Calculated properties

[Stillinger-Weber (force field)] wurtzite HgS (space group P63mc): mean atomic volume = 25.1 Å3/atom [experiment: HgS (F-43m): volume 25.05 Å³/atom (diffraction)]
[GFN1-xTB (tight binding)] CuAu-ordered Ga0.5Al0.5As, uniaxial strain ε = -1.2% along [001]: strain energy per atom = 0.527 meV atom⁻¹, uniaxial stress (tension positive) = -0.609 GPa
[PET-OMat-S (machine-learned potential)] AlBAs2 (space group P-4m2, no. 115), pressurized to 6 GPa: orientation-averaged phonon thermal conductivity at 300 K = 89.12 W/m-K, basal-plane (⊥ c) lattice thermal conductivity at T = 300 K = 94.86 W/m-K, κ_L along the c axis at 300 K = 77.63 W/m-K, mean phonon thermal conductivity κ_ph at 300 K, excluding phonon-isotope scattering = 90.15 W/m-K
[PET-OMAD-S+D3(BJ) (machine-learned potential)] InAlO3 (space group R3m, no. 160), biaxially strained by -1.5% in the (0001) plane: mean atomic volume = 10.6 Å3/atom
[PET-OMAD-S (machine-learned potential)] hexagonal La2O3 (space group P-3m1), at 2 GPa (remark: doubtful: it relaxed to a cell whose proportions differ from the given one's by over 8%): mean atomic volume = 15.6 Å3/atom [experiment: La2O3 (Ia-3) at ambient pressure: volume 18.62 Å³/atom (diffraction)]
[GGA-PBEsol] w-BN (space group P63mc), -2.4% biaxial strain in the (10-10) plane: bulk modulus K = 450 GPa [experiment: unstrained BN (wurtzite, P63mc): bulk modulus 400 GPa (300 K)]
[HSE06@PBE] α-LiAlO2 (space group R-3m, no. 166), +1.12% shear deformation between [0001] and [1-100]: theoretical E_g = 8.29 eV
[GGA-PBEsol] RuAl (space group Pm-3m), on the lattice of NiAl: average nearest-neighbour interatomic distance = 2.478 Å, average of the 8 shortest interatomic distances from the Ru site = 2.478 Å